DFT results

compound & space group & system & experiment & method & volume per atom [Å^3/atom] \\
\hline
intermetallic PtCuSn$_{6}$ & R$\bar{3}$ & - & - & DFT-HSE06 & 24 \\
In2AlN2As & P3m1 & -1% biaxial strain in the (0001) plane & - & DFT-r2SCAN & 17 \\
RbAu$_{2}$PSe$_{4}$ & I222 & +1.5% isotropic strain within the (001) plane & - & DFT-r2SCAN & 30 \\
SrAuIn & Pnma & +2.25% biaxial strain in the (001) plane & - & DFT-PBEsol & 26 \\
Ni2Mo2Si3Ge & P4mm & - & - & AM05 & 13 \\
SrYFe$_{2}$O$_{5}$ (strontium yttrium iron oxide) & P4/mmm & - & - & DFT-PBEsol & 11 \\
SrMoW$_{5}$S$_{8}$ (strontium molybdenum tungsten sulfide) & P1 & at 5 GPa & - & PET-MAD-S 1.6 (machine-learned potential) & 18 \\
Ba2WCuO6 & I4/mmm & +1% biaxial strain in the (001) plane & unstrained Ba2WCuO6 (I4/m): volume 13.37 Å³/atom (diffraction) & DFT-r2SCAN & 14 \\